Benchmark for NaBaPdH3 (P63/mmc)

Lattice constant c: calculated: PBE 6.198 Å | experiment: 6.061 Å (single crystal, 150 K, single-crystal X-ray diffraction)
Lattice constant a: calculated: PBE 6.089 Å | experiment: 6.049 Å (single crystal, 150 K, single-crystal X-ray diffraction)